First-principles data

strontium orthovanadate (Sr3V2O8) (space group Cmce, No. 64)
functional: hybrid DFT (HSE06)
calculated lowest direct bandgap: 5.15 eV
theoretical density: 4.16 g/cm3
formation energy with respect to competing phases: 110 meV atom⁻¹
expt.: Sr3V2O8 (R-3m): band gap = 3.45 eV (powder, 295 K, UV-visible diffuse reflectance)

GaSnBi (space group I4mm, No. 107), (110) surface
functional: r2SCAN+rVV10
surface energy γ: 0.24 J/m^2

Mg5VO6 (space group C2/m, No. 12), temperature: 300, mass of: V, mass: 24.3
functional: Boltzmann equation in r2SCAN+U, with V's mass set to 24.3
remark: without scattering by spins
directionally averaged κL at 300 K from the r2SCAN+U phonon BTE with one element's mass altered: 35.90 W/m-K
maximum directional κ_lat at T = 300 K from the phonon BTE with r²SCAN+U force constants and an artificial mass for one element: 38.86 W/m-K
r2SCAN+U BTE phonon thermal conductivity κph in the direction of poorest heat conduction at 300 K, with one element's atomic mass changed: 33.33 W/m-K
r²SCAN+U Boltzmann-transport phonon thermal conductivity anisotropy factor (maximum/minimum) at 300 K with one element's atomic mass altered: 1.17
average κL without isotope scattering at 300 K (r2SCAN+U BTE, one element's mass changed): 38.85 W/m-K
r²SCAN+U phonon BTE thermal conductivity in the a direction at 300 K with a modified mass for one atomic species: 37.55 W/m-K

hexagonal Y2O2S (space group P-3m1)
functional: DFT (r2SCAN)
magnetic moment per atom: 0.00 μB/atom